Calculated properties

1. ordered GeS$_{0.5}$Se$_{0.5}$ in Pmn2$_{1}$, no. 31, +1.2% biaxial strain parallel to (010): GW (G0W0 from PBE) calculated band gap 1.4 eV [experiment: unstrained GeS0.5Se0.5 (alloy, Pnma): band gap 1.28 eV (optical absorption)]